Calculated properties

DFT-r2SCAN predicts that Be (space group P63/mmc) has a calculated band gap of 0.00 eV. When it is measured, the band gap is 0 eV (a metal, no gap).
DFT-HSE06 predicts that CsRbTeI₆ (space group F4̄3m, #216) (+3% [001] uniaxial strain) has a calculated band gap of 1.75 eV.
GFN1-xTB (tight binding) gives WMo3S4Se4 (space group P3m1) (+2.4% biaxial strain in the (0001) plane) (remark: doubtful: it relaxed to a cell whose proportions differ from the given one's by over 8%) a calculated band gap of 0.46 eV.
PBE+D3(BJ) predicts that SnSSe (space group R3m) has a calculated band gap of 0.00 eV. In the lab, SnSSe (alloy, P-3m1) shows a band gap of 1.59 eV (nanostructure, diffuse reflectance).
GW (G0W0@PBE) predicts that HfPtS₂Se₂ (space group Pm, #6) has a calculated band gap of 1.08 eV.
r2SCAN+rVV10 gives 2H-WSe2 (space group P63/mmc) a calculated band gap of 1.12 eV. As measured, it has a band gap of 1.2 eV (indirect).
PBE0@PBE gives In3GaO6 (space group R3) a calculated band gap of 3.66 eV.
optB88-vdW gives TiNb₃Ru₈ (space group P4̄m2, #115) (at the lattice parameters of TiNb₃Co₈) a calculated band gap of 0.00 eV.
HSE06@PBE gives Al₂O₃ (space group Pnnm, #58) (pressurized to 4 GPa) a calculated band gap of 5.31 eV. When Al2O3 (sapphire, R-3c) at ambient pressure is measured, the band gap is 9.0 eV (300 K).
DFT (LDA) gives CaSnO₃ (space group R3m, #160) (pressurized to 8 GPa) a calculated band gap of 2.38 eV. When CaSnO3 (orthorhombic perovskite) at ambient pressure is measured, the band gap is 4.4 eV.
DFT-PBE predicts that Pt₃PdSi₄ (space group Pm, #6) (-1.6% isotropic strain within the (001) plane) has a calculated band gap of 0.00 eV.
GLLB-SC predicts that cotunnite-type CaH₂ has a calculated band gap of 5.77 eV.
HSEsol gives MnTe (space group Cmc2₁, #36) (+0.75% [010] uniaxial strain) (remark: doubtful: the step to a band edge, which was taken from another method's bands, may not hold here) a calculated band gap of 2.93 eV. When unstrained MnTe (NiAs type, P63/mmc) is measured, the optical gap is 1.3 eV (bulk, p-d transition).
PBE+D3 predicts that rock-salt ZnO has a calculated band gap of 0.77 eV. In the lab, ZnO (phase not stated) shows a band gap of 3.2 eV (probably optical gap).
DFT-r2SCAN gives NaBiS₂ (space group P4/mmm, #123) a calculated band gap of 0.00 eV. Experiment gives NaBiS2 (alloy, Fm-3m) a band gap of 1.4 eV (nanostructure, optical absorption).
DFT-r2SCAN predicts that Sn₂Si₄C₅Ge (space group P3m1, #156) has a calculated band gap of 0.00 eV.
DFT-HSE06 predicts that In2GaP3 (space group P3m1) (on the lattice of In2GaAs3) has a calculated band gap of 0.37 eV.
HSE06@PBE predicts that ordered In₀.₅Ga₀.₅S (space group R3m, #160) (at the lattice parameters of InGaSe₂) has a calculated band gap of 1.11 eV.
DFT-PBEsol predicts that Na₃NbO₈ (space group I4̄2m, #121) has a calculated band gap of 2.62 eV.
DFT-PBEsol gives ordered Cd₀.₂Mg₀.₈O (space group I4̄m2, #119) ((001)-plane biaxial strain: -2.4%, cell clamped out of plane) a calculated band gap of 1.89 eV.
mBJ gives Al₄SiO₈ (space group C2/m, #12) (pressurized to 1.5 GPa) a calculated band gap of 6.77 eV. As measured, Al4SiO8 (mullite, Pbam) at ambient pressure has a band gap of 7.7 eV (single crystal, 2:1-mullite).
DFT (LDA) gives ThSbTe (space group P4/nmm) (+0.5% biaxial strain in the (001) plane) a calculated band gap of 0.00 eV.
DFT (LDA) predicts that layered LiCoO2 (space group R-3m) (+2% biaxial strain in the (0001) plane) has a calculated band gap of 0.75 eV.
PBE+D3(BJ) predicts that ordered Sn₀.₅Ge₀.₂₅Si₀.₂₅O₂ (space group Cmm2, #35) (-3% [001] uniaxial strain) has a calculated band gap of 1.29 eV.